DFT results

| crystal | symmetry | system | theory | bulk modulus B$_0$ [GPa] | experiment |
|---|---|---|---|---|---|
| Al$_7$PAs$_2$Sb$_4$ | R3m | - | PET-OMAD-S (machine-learned potential) | 58 | - |
| SrLi$_2$Ni | Cmcm | lattice fixed to that of SrLi$_2$Pd | DFT-r2SCAN | 21 | - |
| cadmium germanium diarsenide (CdGeAs$_2$) | Amm2 | - | PET-OMAD-S (machine-learned potential) | 54 | CdGeAs2 (I-42d): bulk modulus = 69.9 GPa (from the measured elastic constants of Hailing et al. 1982) |
| Ta$_5$WV$_4$ | P4/mmm | - | DFT-r2SCAN | 206 | - |
| Zr$_2$Ti$_2$B$_3$ | C2/m | - | PET-OMat-S (machine-learned potential) | 118 | - |
| Li$_2$Ba$_2$AsBi | Ama2 | - | PET-OMAD-S (machine-learned potential) | 31 | - |
| Pu$_3$Ga | P4mm | - | DFT-PBEsol | 92 | - |
| CuCoSnTe$_4$ | Imma | - | DFT-r2SCAN | 61 | - |